DFT results

Crystal, Symmetry, Case, observed, Method, Remark, Result
triclinic ordered Sn0.5Ge0.5Se2, "P1, no. 1", "Sb(Se) defect (site 3 of 4), 1-in-24 replacement", -, HSE06, -, calculated largest energy gap near the Fermi level 0.862 eV; calculated gap between the highest occupied and lowest unoccupied levels 0.000 eV
Ru2Ni3Cu2, R-3m, -, -, r2SCAN, -, magnetic moment per atom 0.3 μ_B/atom
rhombohedral Al5 Ga2 P7, "R3m, no. 160", "As(P) defect (site 5 of 7), 1-in-21 replacement", -, LDA, -, calculated largest energy gap near the Fermi level 1.418 eV; calculated gap between the highest occupied and lowest unoccupied levels 1.418 eV
triclinic Ba1 F12 Rh2, "P-1, no. 2", "ultrathin sheet, number of layers: 1", -, HSE06+D3(BJ), -, calculated band-gap energy 2.0 eV
(101)-oriented tetragonal Pd1 Ta1 surface, "P4/mmm, no. 123", t_film = 11.5 Å, -, HSE06, -, calculated band-gap energy 0.0 eV
(110)-oriented cubic Au1 Bi1 Sr1 surface, "F-43m, no. 216", t_film = 12.5 Å, -, HSEsol, -, calculated band-gap energy 0.4 eV
monoclinic O16 Se1 Sr2 Te1 V4, "C2/m, no. 12", -, -, r2SCAN+rVV10, doubtful, hole conductivity effective mass (directional harmonic mean) 2.174 mₑ
CsCl-type FeSi, -, -, -, PBEsol, -, average DOS within approximately ±0.4 eV of the Fermi level 0.486 states/eV per atom
tetragonal Mg1 Se4 Si1 Tl2, "I-42m, no. 121", -, -, r2SCAN, -, CBM effective mass 0.31 mₑ
Sc4ZrAg, P4/mmm, -, -, PBEsol, -, average DOS within approximately ±0.2 eV of the Fermi level 1.495 states/eV per atom; Hill-averaged shear modulus GH 33.47 GPa; Hill-averaged Young's modulus 86.42 GPa; elastic stiffness coefficient c11 115.4 GPa; elastic stiffness coefficient c12 29.19 GPa; elastic stiffness coefficient c13 58.16 GPa
monoclinic S1 Se7 Ta1 W3, "Cm, no. 8", "Te(Se) defect (site 4 of 7), 14.3% Te doping", -, HSE06+D3(BJ), -, average DOS within approximately ±0.4 eV of the Fermi level 0.202 states/eV per atom
alpha-quartz GeO2, P3221, -, "bulk modulus = 39.2 GPa (single crystal, high-pressure single-crystal X-ray diffraction)", PBEsol, -, bulk modulus B 38 GPa
trigonal Al6 As1 In2 Sb7, "P3m1, no. 156", "Pb(In) defect (next to 3 As and 1 Sb), 1-in-6 replacement", -, M06-SX, doubtful, net spin magnetic moment per cell 0.500 Bohr magnetons; largest local magnetic moment (spin contribution) 0.052 Bohr magnetons
tetragonal Ag1 Pt1 Rh1, "P4/nmm, no. 129", -, -, HSE06, -, bulk modulus B 187 GPa
orthorhombic B3 Rh1 W3, "Cmcm, no. 63", "neutral W(Rh) defect, 42-atom simulation cell, with respect to the elemental phases", -, PET-OMAD-S (machine-learned potential), -, energy of formation 1.4 eV
monoclinic Au1 Fe1 Pd3, "C2/c, no. 15", -, -, MACE-MPA-0 (machine-learned potential), -, E_form -0.1 eV atom⁻¹
monoclinic Cd2 Mg2 Se1 Te3, "C2, no. 5", "I(Te) defect (site 2 of 3), 1-in-12 replacement", -, r2SCAN, -, lattice parameter a 9.107 angstrom; b lattice parameter 12.84 angstrom; cell parameter along the c axis 9.078 angstrom; mean distance between the dopant and its 4 nearest neighbours 3.036 angstrom; relative change in volume per atom 1.613 %
(10-10)-oriented hexagonal Bi2 Ca6 Pd1 surface, "P-62m, no. 189", t_film = 21.7 Å, -, r2SCAN+SOC, -, work function φ 2.8 eV
brownmillerite Ba2In2O5, -, "Ga(In) defect (6-fold site), 1-in-8 replacement", -, r2SCAN, -, energy of substitution -0.1 eV
ZrTaNi4Si4, Cmmm, -, -, SG4, -, bulk modulus B 202 GPa
monoclinic Ge1 Pd5, "C2/m, no. 12", -, -, r2SCAN, -, minimum atomic pair distance r_min 2.478 angstrom
orthorhombic Hf3 Mn1 N1, "Cmcm, no. 63", -, -, PBEsol, -, average DOS within approximately ±0.4 eV of the Fermi level 0.878 states/eV per atom; Hill-averaged shear modulus GH 77.58 GPa; Hill-averaged Young's modulus 204.5 GPa; isotropic Poisson ratio (VRH) 0.318; polycrystalline longitudinal elastic wave velocity vl 4.691 km/s; aggregate shear-wave velocity VS 2.422 km/s
Ca2PtPdSn4, Amm2, "Au substituting for Pd, 1 in 4", -, r2SCAN, -, average DOS within approximately ±0.4 eV of the Fermi level 0.311 states/eV per atom
(110)-oriented tetragonal Au3 Cu1 Hf2 surface, "P4mm, no. 99", t_film = 7.4 Å, -, PET-MAD-S 1.6 (machine-learned potential), -, surface energy 1.4 J/m²
(101)-oriented tetragonal Co4 Cu1 Sc5 surface, "P4/mmm, no. 123", t_film = 12.0 Å, -, SevenNet-l3i5 (machine-learned potential), -, surface energy 1.6 J/m²
trigonal O6 Sn1 Sr1 Te1, "P312, no. 149", -, -, HSE06, -, calculated smallest valence-to-conduction band gap at the same k-point 4.814 eV
tetragonal Ga1 Ge1 Mn1, "P4/nmm, no. 129", "Re(Ga) defect, 1-in-8 replacement", -, r2SCAN, -, energy of substitution 0.9 eV
YHBrI, -, "neutral Y vacancy in a sheet, 36-atom cell", -, r2SCAN, "doubtful: differences from other cells or methods may come from unequal k-meshes, smearings or other settings", largest local magnetic moment (spin contribution) 0.483 Bohr magnetons
RhSnS, P-1, "Te substituting for S, 1 in 12", -, r2SCAN, -, energy of substitution 0.8 eV
KCr5S8, C2/m, "neutral S vacancy (site 1 of 4), 28-atom cell, from the pure elements", -, HSE06, not the ground state; doubtful: it includes the strain energy of another functional's geometry, energy of formation 3.0 eV
Be3HgZn2Te6, P3m1, -, -, LDA, -, calculated largest energy gap near the Fermi level 0.708 eV; calculated gap between the highest occupied and lowest unoccupied levels 0.708 eV
CdSn6ZnO8, Pm, "neutral O vacancy (site 6 of 8), 32-atom cell", -, HSE06+D3(BJ), -, average DOS within approximately ±0.4 eV of the Fermi level 0.087 states/eV per atom